Simulation summary

When orthorhombic Cd6MgZnS6Se2 (space group Fmm2) is calculated with M06-SX, the computed band gap is 2.2 eV. When α-Ga2O3 (space group R-3c) is calculated with GFN1-xTB (tight binding), the mean atomic volume is 10 Å3/atom. Measurements on Ga2O3 (C2/m) find a volume of 10.44 Å³/atom (273 K, diffraction). We ran LAK on tetragonal ZrNi2P2 (zirconium nickel phosphide) (space group I4/mmm) and found that its mean atomic volume is 13 Å3/atom. When tetragonal Ba4Zr3Se10 (barium zirconium selenide) (space group I4/mmm) is calculated with DFT-HSE06, the computed band gap is 0.7 eV. We ran LDA (VWN) on C40 TaSi2 (space group P6422) and found that its N(E) within ~0.2 eV of E_F is 0.357 states/eV per atom. We ran MS-PBEl on GeC (space group P3m1) (remark: doubtful: it includes the strain energy of another functional's geometry) and found that its E_form is 0.3 eV atom⁻¹. We ran SevenNet-0 (machine-learned potential) on CuO2 (space group R-3m) (remark: doubtful: it includes the strain energy of another functional's geometry) and found that its energy difference ΔE with respect to the Cmcm phase is -7.83 meV/atom. When hexagonal Ni7Ge (nickel germanide) (space group P-6m2) is calculated with DFT-PBEsol, the N(E) within ~0.2 eV of E_F is 1.549 states/eV per atom, the spin polarization near E_F is -59.75 %, the largest atomic spin magnetic moment is 0.531 Bohr magnetons, the magnetocrystalline anisotropy energy (positive for an easy axis) is 0.015 meV/atom, the K_MCA (> 0 for an easy axis) is 0.218 MJ/m³ and the local orbital moment on the most magnetic species is 0.028 Bohr magnetons. When orthorhombic W3TaSi8 (tungsten tantalum silicide) (space group Cmmm) is calculated with DFT-PBEsol, the mean atomic volume is 14 Å3/atom. We ran DFT-HSE06 on trigonal Rb2LiCrI6 (rubidium lithium chromium iodide) (space group P-3m1) and found that its computed band gap is 1.9 eV. When tetragonal HfCoGe2 (hafnium cobalt germanide) (space group P4/nmm) is calculated with DFT (LDA), the N(E) within ~0.2 eV of E_F is 0.522 states/eV per atom. We ran DFT (LDA) on monoclinic PbWSSe3 (space group Pm) (remark: doubtful: it includes the strain energy of another functional's geometry) and found that its E_form is -0.3 eV atom⁻¹. We ran DFT-r2SCAN on L12-ordered Fe3Pt and found that its N(E) within ~0.2 eV of E_F is 0.959 states/eV per atom, its average Fermi velocity is 3.057 10⁵ m/s, its spin polarization near E_F is -79.55 % and its largest atomic spin magnetic moment is 3.050 Bohr magnetons. Experimentally, it has an ordered moment of 2.7 μB (ordered fcc, for Fe). When rock-salt NiO (ISPIN = 1) is calculated with HSEsol, the computed band gap is 0.0 eV. Experimentally, NiO (Fm-3m) has a band gap of 4.2 eV (probably optical gap). We ran DFT-PBEsol on monoclinic V-Cr-Re compound V8CrRe (space group C2/m) and found that its B_0 is 225 GPa. We ran DFT-PBEsol on monoclinic SnMgO2 (tin magnesium oxide) (space group P21/m) and found that its E_form is -1.9 eV atom⁻¹. We ran DFT-PBEsol on monoclinic Li5SbO5 (space group C2/m) (remark: doubtful) and found that its harmonic average of the effective mass of holes over crystal directions is 1.395 m0. When quaternary Heusler CrFeCoGe (space group F-43m) is calculated with MACE-MPA-0 (machine-learned potential), the E_form is 0.0 eV atom⁻¹. When Ta2Nb3Hg (space group Cmmm) is calculated with vdW-DF-C09, the E_form is 0.0 eV atom⁻¹. When tetragonal Cd2SiTe4 (space group I-42m) is calculated with DFT-r2SCAN (remark: without LO-TO splitting), the maximum zone-center phonon frequency (no LO-TO splitting) is 362 cm-1. When orthorhombic Cs3NaTe4 (cesium sodium telluride) (space group Immm) (uniaxial strain ∥ [001]: -1.6%) is calculated with DFT-r2SCAN, the mean atomic volume is 50 Å3/atom. We ran DFT-r2SCAN on monoclinic LiTi2PbO6 (lithium titanium lead oxide) (space group C2/c) and found that its N(E) within ~0.4 eV of E_F is 0.172 states/eV per atom. When cubic V-Rh compound V7Rh (space group Im-3m) is calculated with DFT-HSE06, the computed band gap is 0.0 eV. We ran DFT-HSE06 on tetragonal AuZrP2 (gold zirconium phosphide) (space group P4/nmm) (lattice parameters set to CuZrP2 values) and found that its computed band gap is 0.0 eV. When orthorhombic Sc2Sb2Se3Te3 (space group Imm2) is calculated with DFT-r2SCAN, the unit-cell edge length a is 3.868 Å, the unit-cell edge length b is 5.540 Å, the cell parameter along the c axis is 26.41 Å, the ρ_calc is 5.592 g cm⁻³ and the avg. NN distance r_NN is 2.803 Å. When orthorhombic W-Au-Pd compound WAu5Pd2 (space group Fmmm) is calculated with MACE-MPA-0 (machine-learned potential), the E_form is 0.1 eV atom⁻¹. When PdCoNiAuIn6 (space group Pm) (+1.5% biaxial strain in the (001) plane) is calculated with DFT-PBEsol (remark: doubtful), the total energy per atom referenced to zero strain is 4.445 meV/atom. We ran DFT-PBEsol on monoclinic RuCu2O2F4 (space group C2/m) and found that its harmonic average of the effective mass of holes over crystal directions is 1.881 m0 and its median optical transition energy E_med is 1.212 eV. When monoclinic Mg3Zn4Te7 (magnesium zinc telluride) (space group Cm) (lattice parameters set to Cd3Zn4Te7 values) is calculated with DFT-HSE06, the computed band gap is 2.5 eV. We ran PBEsol+DMFT on IrCo4Al2 (space group R3m) and found that its largest long-lived d-shell local moment in the paramagnetic state is 0.891 Bohr magnetons, its maximum instantaneous local moment of a d shell is 1.640 Bohr magnetons and its QP mass enhancement is 1.990. When orthorhombic Ag-Pt-Co-Al compound AgPt2CoAl4 (space group Cmmm) is calculated with WC, the computed band gap is 0.0 eV. When Hg2BeTe3 (space group P-3m1) is calculated with BEEF-vdW, the N(E) within ~0.2 eV of E_F is 0.596 states/eV per atom.